First-principles data

| Compound | Space group | experimental value | Functional | Remark | Result |
|---|---|---|---|---|---|
| Na4Si2As2O3 | P321, No. 150 | - | DFT-r2SCAN | - | calculated band gap 2.29 eV |
| SnPtZr | F-43m, No. 216 | - | DFT-r2SCAN | - | density 10.37 g/cm³; energy above competing phases -266 meV/atom |
| hilgardite-1A (Ca2B5O9Cl·H2O) | - | - | DFT-r2SCAN | - | calculated band gap 5.81 eV |
| P4S3Br2 | R3m, No. 160 | - | r2SCAN+D4 | - | density 2.26 g/cm³; energy above competing phases 82 meV/atom |
| La2Pd3P4 | P-4m2 | - | DFT-r2SCAN | - | calculated band gap 0.00 eV |
| Co2La2I | P6_3/mmc, No. 194 | - | DFT-r2SCAN | the magnetic order is undecided | largest atomic moment 1.72 μB; magnetisation 0.22 T; size of the spin polarisation at Fermi level 38 %; lead of parallel spins over the best other order 1 meV per magnetic atom |
| SnMgN2 | Pna2_1, No. 33 | SnMgN2 (alloy, Fm-3m): band gap = 2.3 eV | r2SCANh | - | calculated least direct gap 2.26 eV; density 5.14 g/cm³; energy above competing phases -103 meV/atom |
| eta-Fe5Si3 | - | ordered moment = 1.55 μB (Mn5Si3 type, for Fe, other of two inequivalent Fe sites), saturation magnetisation = 0.75 T | DFT-r2SCAN | - | largest atomic moment 2.45 μB; magnetisation 0.00 T; size of the spin polarisation at Fermi level 0.0 %; lead of parallel spins over the best other order -11 meV per magnetic atom |